{"compound": "MnS", "space_group": "P63/mmc", "system": "-2.4% uniaxial strain along [0001]", "method": "PET-OMat-S (machine-learned potential)", "volume per atom [Å³ per atom]": 14.7, "experimental value": "unstrained MnS (F-43m): volume = 21.95 Å³/atom (diffraction)"}
{"compound": "YScAl2O6", "space_group": "P-3m1", "method": "PBEsol0", "computed smallest valence-to-conduction band gap at the same k-point [eV]": 6.613}
{"compound": "BiLiPb", "space_group": "F-43m", "method": "revPBE", "lowest Γ-point phonon frequency excluding acoustic modes (imaginary reported as negative) [cm⁻¹]": 81.13}
{"compound": "CoNi3Si4", "space_group": "R3", "system": "+2% uniaxial strain parallel to [0001]", "method": "DFT (LDA)", "near-Fermi-level density of states (DOS, window half-width ≈ 0.2 eV) [states/eV per atom]": 0.279, "energy relative to the unstrained structure [meV per atom]": 3.085, "longitudinal stress in uniaxial tension (+) or compression (−) [GPa]": 4.522}
{"compound": "Hf4ZrCN4", "space_group": "R3m", "system": "+2% biaxial strain in the (0001) plane", "method": "PW91", "near-Fermi-level density of states (DOS, window half-width ≈ 0.2 eV) [states/eV per atom]": 0.314}
{"compound": "GeMg6Se8Zn", "space_group": "C2/m", "method": "MACE-MPA-0 (machine-learned potential)", "bulk modulus [GPa]": 63}
{"compound": "Ga2N5Sc2Y", "space_group": "Imm2", "system": "constrained to the YSc2In2N5 lattice", "method": "AM05", "m_e* [m0]": 0.15}
{"compound": "Cl6InK2Li", "space_group": "P4/mmm", "method": "PW91", "computed smallest valence-to-conduction band gap at the same k-point [eV]": 1.717}
{"compound": "AlAs2I2Nb", "system": "two-dimensional (2D) nanosheet", "method": "DFT-r2SCAN", "remark": "doubtful", "conduction band minimum below the vacuum level [eV]": 5.28}
{"compound": "Ti2CO2", "space_group": "I-4m2", "system": "+1.2% biaxial strain in the (110) plane", "method": "PBE+D3(BJ)", "strain perpendicular to the (110) plane [%]": -1.008}
{"compound": "CuSbS2", "space_group": "R3m", "method": "DFT-PBE", "heat of formation [eV atom⁻¹]": -0.02, "experimental value": "CuSbS2 (Pnma): formation enthalpy = -126.9 kJ/mol (powder, 298 K, EMF with a Cu+ solid electrolyte)"}
{"compound": "baddeleyite (O2Zr)", "method": "HSE03", "computed band-gap energy [eV]": 4.96, "experimental value": "band gap = 5.5 eV"}